First-principles data

[vdW-DF2] Ga2TeSe (R3m), sheet, 2 layers: computed band gap Eg = 0.88 eV; vs experiment: GaTe0.5Se0.5 (alloy, monoclinic, C2/m): band gap = 1.8 eV (nanostructure, photoluminescence)
[RPBE] BaMnAu2 (P4/mmm), (110) surface, 4.9 Å film: work function = 2.47 eV
[PBE+D3(BJ)] CdI2-type HfS₂, N_S, +3% equibiaxial strain parallel to (0001), N doping level 5.56%: unit cell dimension a = 3.706 Å, unit-cell edge length c = 5.578 Å, doped-site bond distance d_avg, averaged over the 3 nearest neighbours = 2.055 Å, volume change per atom = -1.902 %
[PET-OMat-S (machine-learned potential)] Nb2Cr2CN (P21/m): average volume per atom = 11.6 Å3/atom
[DFT (r2SCAN)] ordered GaAl₀.₅In₀.₅O₃ (R3, no. 146): electron band mass = 0.28 m₀
[DFT (PBEsol)] ordered CoP₀.₅As₀.₅ (Pmn2₁, no. 31), (010) facet, 10.4 Å thick film: computed band gap Eg = 0.00 eV
[DFT (r2SCAN)] TaNiB2 (Pnma), (001) surface, 4.1 Å film: specific surface energy = 3.05 J m-2
[DFT (r2SCAN)] C₂TaY (R-3m, no. 166): wavenumber of the lowest-lying optical phonon at the Brillouin zone centre (negative if imaginary) = 127.6 1/cm
[PET-MAD-S 1.6 (machine-learned potential)] Pb₂Se₂SnTe (Imm2, no. 44), (010) facet, 6.2 Å thick film: specific surface energy = 0.12 J m-2
[DFT (PBEsol)] Fe2SSe (P4mm), sheet, 1 layer (remark: doubtful): work function = 4.79 eV
[DFT-LDA] ordered KCl₀.₅Br₀.₅ (R-3m, no. 166), (10-10) facet, 6.4 Å thick film: computed band gap Eg = 3.59 eV
[DFT (PBEsol)] Ba₂H₃NO₆ (P-62m, no. 189), neutral V_Ba, supercell size: 24 atoms, reference: pure elements: formation energy = 9.65 eV